Simulation summary

1. trigonal CdBeSSe [P3m1]: PET-OMAD-S (machine-learned potential) V/N 20.6 A^3/atom
2. phase III KNO₃: DFT-PBE V/N 16.6 A^3/atom; vs experimental value: volume 15.53 Å³/atom (298 K, diffraction)
3. fluorite MgF₂ [Fm3̄m], under uniaxial strain of -2% in the [110] direction: PET-OMAD-S (machine-learned potential) strain-induced change in total energy 0.512 meV/atom, tension-positive uniaxial stress -0.877 GPa
4. NaLaZr2O6 [Pmm2]: WC computed band gap 3.42 eV